DFT results

| compound | space group | system | method | remark | result | measured |
|---|---|---|---|---|---|---|
| SrPdO₃ | Pnma | - | r²SCAN+rVV10 | - | density 6.57 g/cm³; energy above competing phases 42 meV/atom; cohesive energy 4.64 eV/atom | - |
| Ca2As7I | P213 | (110) surface | r2SCAN | - | ionization potential 4.91 eV | - |
| Ni₉Au₂O₁₃ | Cm | (001) surface plane, slab: large | learned potential, on a structure that it relaxed and DFT didn't | - | adsorption energy of H2O by a learned potential, on a structure that it relaxed and DFT didn't -1.50 eV; adsorption energy of NH3 by a learned potential, on a structure that it relaxed and DFT didn't -2.26 eV; adsorption energy of H2O less that of NH3 by a learned potential, on a structure that it relaxed and DFT didn't 0.76 eV | - |
| NiB | Cmcm | - | revTPSS | - | volume 7.8 Å³/atom | volume 8.02 Å³/atom (diffraction) |
| MgSn₃Si₂Te₈ | R3̄m | - | HSE06 | - | theoretical band gap 0.00 eV | - |
| K₂PdHg₂ | Cmce | (101) surface plane | r²SCAN+rVV10 | - | work function 2.38 eV | - |
| YFe3Si2 | P6/mmm | (30-31) surface | r2SCAN | - | surface energy 2.00 J/m2 | - |
| Cs₂HfW₂TeO₁₂ | C2/m | - | HSE06 | - | magnetic moment 0.00 μB/atom | - |
| CuMnVO₄ | Cmcm | - | r2SCAN | - | shear modulus 42 GPa; Young's modulus 114 GPa | - |
| Y₄MnS₇ | Cm | (311̄) surface plane | the study of adsorption in HSE06+D4 (starting from r²SCAN's structures) | on one of two sides that nearly tie | adsorption energy of H by HSE06+D4 1.10 eV | - |
| Pt₅Ga₃ | Cmmm | - | r2SCAN | - | shear modulus 54 GPa; Young's modulus 149 GPa | - |
| Pt₂Te | P3̄m1 | (0001) surface plane | r²SCAN+D4 | - | surface energy 0.24 J/m2 | - |
| HfTiRh₂ | I4/mmm | - | r2SCAN | - | bulk modulus 193 GPa | - |
| Ca₂₃PtSb₈(BO₃)₈ | P6̄m2 | (101̄1) surface plane | r2SCAN | perhaps lowered by a distortion | surface energy 0.90 J/m2 | - |
| Cs₂MgCdF₆ | Fm3̄m | - | r2SCAN | - | density 5.33 g/cm³; energy above competing phases 10 meV/atom; cohesive energy 4.05 eV/atom | - |
| Ge₂MoN₄ | P6₃/mmc | - | r2SCAN | - | energy of the cheapest swap of two unlike atoms 7.18 eV | - |